DFT results

Mo4InSe8 [F-43m] by GGA-PBE → total magnetic moment per atom 0.1 Bohr magnetons per atom
MnBi [P63/mmc], -2.25% biaxial strain in the (11-20) plane by DFT-LDA → total magnetic moment per atom 1.4 Bohr magnetons per atom [observed: MnBi (P63/mmc): net moment 2.05 μB/atom (at 5 K, by magnetometry, on a single crystal)]
Ca2CuFeO4 [P4/mmm], +1.2% biaxial strain in the (001) plane by RPBE → total magnetic moment per atom 0.4 Bohr magnetons per atom
TaWCo4 [P-3m1] by GGA-PBE → total magnetic moment per atom 0.0 Bohr magnetons per atom
CrNb2CN2 [Imm2] by GGA-PBEsol → total magnetic moment per atom 0.3 Bohr magnetons per atom
manganese diboride [P6/mmm], -3.6% (11-20) biaxial strain by AM05 (remark: not the ground state) → total magnetic moment per atom 0.6 Bohr magnetons per atom [observed: unstrained MnB2 (P6/mmm): saturation moment per atom 0.19 μB (per Mn atom, corrected for Mn3B4 impurity)]
Ba2Gd3Al9 [R3m] by PBE+U → total magnetic moment per atom 1.6 Bohr magnetons per atom
Na2CoSe2O8 [C2/c] by r²SCAN → total magnetic moment per atom 0.0 Bohr magnetons per atom